Computed values

γ-indium(II) selenide (R3m, rhombohedral) (+2.4% biaxial strain parallel to (0001), zero out-of-plane strain) was studied in r²SCAN+D3(BJ) (remark: without LO-TO splitting), where its highest optical phonon frequency at Γ equals 218 cm⁻¹. Experimentally, unstrained InSe (gamma (layered), R3m) has a highest zone-centre phonon of 227 cm⁻¹ (Raman). Within HSE06, MgMn2P2 (P-3m1) (remark: doubtful) is found to have a G_Hill of 27.16 GPa, a VRH Young's modulus of 72.08 GPa, an elastic constant C11 of 120.0 GPa, an elastic constant C12 of 63.10 GPa, an elastic constant C13 of 39.11 GPa and an elastic constant C33 of 107.7 GPa. Within rVV10, Mo3 Se2 Te6 Ti1 (P3m1, trigonal) (uniaxial strain ε = -2% along [11̄00]) (remark: without LO-TO splitting) is found to have a highest optical phonon frequency at Γ of 302 cm⁻¹. Within rSCAN, Ti2IrCu5 (C222) is found to have an average DOS within approximately ±0.2 eV of the Fermi level of 0.492 states/eV per atom. I3 Rb1 V1 (P6₃/mmc, hexagonal) was studied in LDA+U (remark: not the ground state), where its V/N equals 35.3 Å³ per atom. Experimentally, I3 Rb1 V1 (P63cm) has a volume of 37.76 Å³/atom (diffraction). Within r2SCAN, TaMoSi3C5 (R3m) is found to have a V/N of 11.6 Å³ per atom. Ba2YAg5S6 (C2/m) (+1% biaxial strain in the (010) plane) was studied in r²SCAN0, where its calculated Eg (direct) equals 3.211 eV. Within mBEEF, Ni3 Se4 V1 (P4̄3m, cubic) is found to have an enthalpy of formation of -0.43 eV/atom. lithium tetrathioantimonate (P4̄3m, cubic) was studied in r²SCAN+SOC, where its calculated electronic band gap equals 1.61 eV. Within PBEsol, Ba3 O7 Ti2 (Fmm2, orthorhombic) (uniaxial strain ε = -1.5% along [010]) is found to have a V/N of 14.0 Å³ per atom. K2LiTlI4 (P2/m) was studied in PBEsol, where its harmonic mean of the directional hole effective masses equals 0.936 m₀, its G_Hill equals 7.08 GPa, its VRH Young's modulus equals 18.43 GPa, its isotropic Poisson ratio (VRH) equals 0.301 and its longitudinal acoustic velocity (polycrystalline average) equals 2.403 km/s. Nb1 Si6 Ta2 (C222, orthorhombic) was studied in PBEsol+DMFT, where its calculated electronic band gap equals 0.00 eV. molybdenum diarsenide (C2/m, monoclinic) (ε_biax = +1.6% in the (001) plane) was studied in PBEsol, where its V/N equals 16.9 Å³ per atom. Experimentally, unstrained MoAs2 (C2) has a volume of 16.77 Å³/atom (diffraction). Within PET-MAD-S 1.6 (machine-learned potential), CdPbN2 (I-42d) is found to have an elastic constant C44 of 59.49 GPa, an isotropic Poisson ratio (VRH) of 0.341, a longitudinal acoustic velocity (polycrystalline average) of 4.249 km/s, a polycrystalline shear wave velocity of 2.087 km/s and a Debye temperature from elastic wave velocities of 270.9 K. Within PBEsol, Al2 C4 Mo3 Ta3 (P3̄m1, trigonal) is found to have a K0 of 235 GPa. Within HSE06, O8 Si3 Ti1 (P2/m, monoclinic) is found to have a calculated electronic band gap of 2.79 eV. Pb2 S3 Sr1 (P3̄m1, trigonal) was studied in MS2 (remark: doubtful: it includes the strain energy of another functional's geometry), where its enthalpy of formation equals -1.13 eV/atom. Ag1 Fe1 O4 (I4̄, tetragonal) was studied in PBEsol, where its average DOS within approximately ±0.2 eV of the Fermi level equals 0.550 states/eV per atom, its spin polarization near the Fermi level equals 79.89 %, its G_Hill equals 13.55 GPa, its VRH Young's modulus equals 32.37 GPa, its elastic constant C11 equals 67.35 GPa and its elastic constant C12 equals -15.53 GPa. Within HSE06, Ba2CaWO6 (C2/m) is found to have a calculated electronic band gap of 4.41 eV. Measurements on Ba2CaWO6 (I4/m) find a band gap of 3.6 eV (powder, diffuse reflectance). Within r2SCAN, Al1 As2 In3 Sb2 (Pmm2, orthorhombic) (uniaxial strain ε = +1% along [010]) is found to have a calculated Eg (direct) of 0.218 eV. Within r2SCAN, N2 Zr3 (R3̄m, rhombohedral) (4.5 GPa) is found to have a unit-cell parameter a of 3.241 Å, a unit-cell edge length c of 23.49 Å, a crystallographic density Dx of 7.035 g cm⁻³ and a nearest-neighbor distance averaged over all atoms of 2.282 Å. Within PBEsol, As1 N1 Sr6 (C2/m, monoclinic) (-3% strain along [100], no Poisson relaxation) is found to have an average DOS within approximately ±0.2 eV of the Fermi level of 0.833 states/eV per atom, a strain energy Es of 5.509 meV/atom and a uniaxial tensile stress (negative in compression) of -1.523 GPa. germanium ditelluride (P3̄m1, trigonal) was studied in optB88-vdW, where its average DOS within approximately ±0.4 eV of the Fermi level equals 0.601 states/eV per atom. C1 Ge1 Si6 (P3m1, trigonal) (ε_biax = +1% in the (0001) plane) was studied in r2SCAN (remark: without LO-TO splitting), where its highest optical phonon frequency at Γ equals 641 cm⁻¹.